formula; space group; system; method; remark; result; experiment
AsScSeTe2; R3m; -; r2SCAN+rVV10; -; E_f -0.82 eV atom⁻¹; -
La3In; P63/mmc; -; PET-OMat-S (machine-learned potential); -; volume 33.0 Å³/atom; La3In (Pm-3m): volume 32.88 Å³/atom (diffraction)
Nb2TiVO8; Cm, No. 8; -1.5% axial strain in the [010] direction; DFT-PBEsol; doubtful: the average over energy may be far from the value at the Fermi level itself, and can even change the other way; "DOS near EF (about ±0.4 eV) 0.403 states/eV per atom; spin polarization near EF 56.56 %"; -
YSc2InN4; Pmm2; +0.8% biaxial strain in the (001) plane; DFT-PBEsol; -; "E_strained − E_unstrained 1.977 meV per atom; average in-plane stress (σxx + σyy)/2 (tensile > 0) 3.127 GPa"; -
ordered ReSe0.5Te1.5; P2_1/m, No. 11; -; r2SCAN+D3(BJ); -; DOS near EF (about ±0.4 eV) 0.505 states/eV per atom; -
ordered Ta0.25Nb0.75N; Pmm2, No. 25; (001)-plane biaxial strain: -1%; PET-MAD-S 1.6 (machine-learned potential); -; "E_strained − E_unstrained 3.563 meV per atom; average in-plane stress (σxx + σyy)/2 (tensile > 0) -5.420 GPa"; -
AgPb4O4Cl; -; sheet; r2SCAN+rVV10; -; electron affinity (EA) 2.74 eV; -
tetradymite-type Sb2SeTe2; R-3m; +3% uniaxial strain along [11-20]; PET-MAD-S 1.6+D3(BJ) (machine-learned potential); without LO-TO splitting; highest Γ-point phonon frequency 180 cm^-1; unstrained Sb2SeTe2 (rhombohedral tetradymite-type, R-3m): highest zone-centre phonon 168 cm⁻¹ (300 K, polarised micro-Raman)
Zr2S3Se; P3m1; -; DFT-PBEsol; -; computed smallest direct gap 0.993 eV; -
CrSb; P63/mmc; at 7.5 GPa; PW91; -; "DOS near EF (about ±0.2 eV) 0.621 states/eV per atom; average band velocity magnitude at EF 3.658 10⁵ m/s; spin polarization near EF 19.99 %; maximum local spin moment 2.218 μB"; CrSb (P63/mmc) at ambient pressure: ordered moment 2.7 μB (for Cr, 298 K, neutron diffraction)
TiMoN2; P-3m1; +1% biaxial strain in the (0001) plane; DFT-PBE; -; volume 10.0 Å³/atom; -
Pb4S2SeTe; Pmmm, No. 47; -; DFT-r2SCAN; doubtful; mh* (harmonic average over directions) 0.118 m_0; -